Simulation summary

When Cu2O3 (space group Cmmm) is calculated with r²SCAN, the magnetisation is 0.33 T and the spin polarisation at Fermi level is -20 %. We ran r²SCAN on Fe2Ni5Ga (space group Fmmm) and found that its permittivity at 633 nm (ε1) is -7.0 and its permittivity at 633 nm (ε2) is 25. We ran r²SCAN on orthorhombic Fe3Co (space group Pmma, no. 51) and found that its magnetic moment is 2.46 μB per atom. Experiment gives Fe0.75Co0.25 (alloy, Im-3m) a saturation moment per atom of 2.45 μB (magnetization). When tetragonal Zr2Ti5Ni2Al (space group P4/mbm, no. 127) is calculated with r²SCAN, the absorption of a small sphere in water (400 to 700 nm) is 14 μm²/μm³ and the absorption of a small sphere in water (700 to 1350 nm) is 4.2 μm²/μm³. We ran r²SCAN on monoclinic PaO(PO4) (space group C2/c, no. 15) and found that its electrons per atom (filled shells, Pa 6d) is 1.5, its band centre from the valence band top (filled shells, Pa 6d) is -3.34 eV, its electrons per atom (filled shells, Pa 5f) is 1.4, its band centre from the valence band top (filled shells, Pa 5f) is -1.99 eV, its electrons per atom (filled shells, P 3p) is 1.0 and its band centre from the valence band top (filled shells, P 3p) is -4.92 eV. We ran r²SCAN on orthorhombic Nb2VSi6 (space group C222, no. 21) and found that its mean Bader basin volume (Nb) is 13.4 Å³, its mean Bader basin volume (V) is 10.2 Å³ and its mean Bader basin volume (Si) is 14.7 Å³. We ran r2SCAN+rVV10 shifted to the HSE06 gap on HgCl2 (space group Pnma) and found that its refractive index at 589 nm (along a) is 2.13, its refractive index at 589 nm (along b) is 1.84 and its refractive index at 589 nm (along c) is 2.02. In experiments on HgCl2 (Pnma), the refractive index is 1.859 (at 589 nm, 298 K) and the refractive index is 1.97 (at 589 nm, higher of two listed values). When triclinic C18H16N2 (space group P-1, no. 2) is calculated with r2SCAN+rVV10, the elastic constant (C45) is 0.4 GPa, the elastic constant (C46) is -3.4 GPa and the elastic constant (C56) is 3.6 GPa. We ran r²SCAN on cubic TiNi2Zn (space group Fm-3m, no. 225) and found that its interband ε2 (0.5 eV) is 47, its interband ε2 (0.75 eV) is 60, its interband ε2 (1 eV) is 25, its interband ε2 (1.25 eV) is 9.7, its interband ε2 (1.5 eV) is 7.8 and its interband ε2 (2 eV) is 24. We ran r2SCAN shifted to the HSE06 gap on orthorhombic KPrF4 (space group Pnma, no. 62) and found that its refractive index at long wavelengths is 1.52, its electronic permittivity is 2.30, its refractive index at 589 nm is 1.53, its birefringence at long wavelengths is 0.009, its birefringence at 589 nm is 0.010 and its Abbe number is 93. We ran r2SCAN+rVV10 on FrTiSe2 (space group C2/c) and found that its electron density of states mass is 5.7 m_e, its effective density of conduction states at 300 K is 3.4e+20 per cm³, its distance to the next conduction band of its spin is 0.16 eV, its hole mass is 6.9 m_e, its hole density of states mass is 13 m_e and its effective density of valence states at 300 K is 1.1e+21 per cm³. When Ni4AuGa3 (space group P4/mmm) is calculated with r²SCAN, the bulk modulus is 178 GPa. We ran HSE06 on monoclinic SrZnV2O7 (space group P21/c, no. 14) and found that its calculated band gap is 4.42 eV. When monoclinic LaIO5 (space group C2/c, no. 15) is calculated with r²SCAN, the r2SCAN gap without the coupling is 1.90 eV. When FeRh2 (space group P-3m1) is calculated with r²SCAN, the permittivity at 633 nm (ε1) is -18 and the permittivity at 633 nm (ε2) is 32. When the 121Sb Mössbauer resonance in monoclinic Y2ScSb3 (space group C2/m, no. 12) is calculated with r2SCAN+rVV10, the mean isomer shift against InSb is 1.39 mm/s. When monoclinic Nb2PtSe4S2 (space group C2/m, no. 12) is calculated with r2SCAN+rVV10, the states at the Fermi level is 0.16 per eV per atom. When tetragonal Ba2Cu3AlGe4 (space group P-4m2, no. 115) is calculated with r²SCAN, the mean Bader basin volume (Ba) is 24.5 Å³, the mean Bader basin volume (Cu) is 16.3 Å³, the mean Bader basin volume (Al) is 10.5 Å³ and the mean Bader basin volume (Ge) is 24.0 Å³. We ran r²SCAN on monoclinic TlV5Se8 (space group Cm, no. 8) and found that its elastic constant (C44) is 35.6 GPa, its elastic constant (C55) is 29.0 GPa, its elastic constant (C66) is 31.2 GPa, its elastic constant (C15) is 2.2 GPa, its elastic constant (C25) is 5.5 GPa and its elastic constant (C35) is 8.6 GPa. We ran r²SCAN on tetragonal HoRu4B4 (space group I41/acd, no. 142) and found that its plasma frequency is 2.19 eV, its rms Fermi velocity is 1.61 ×10⁵ m/s, its resistivity times mean free path is 17.8 ×10⁻¹⁶ Ω m², its lowest plasma frequency is 1.81 eV, its highest plasma frequency is 2.35 eV and its resistivity times mean free path along best axis is 15.6 ×10⁻¹⁶ Ω m². We ran r²SCAN on tetragonal Sr2Zn4GaSn3 (space group P-4m2, no. 115) and found that its formation energy is -0.41 eV per atom. We ran r²SCAN on monoclinic Li2YInS4 (space group P2/m, no. 10) and found that its energy above hull is 43 meV/atom, its cohesive energy is 4.27 eV/atom and its density is 3.66 g/cm³. When monoclinic NiCuSb4 (space group P21/c, no. 14) is calculated with r²SCAN, the formation energy is -0.03 eV per atom. When tetragonal K2Yb2BiP (space group P4mm, no. 99) is calculated with HSE06, the calculated band gap is 1.36 eV.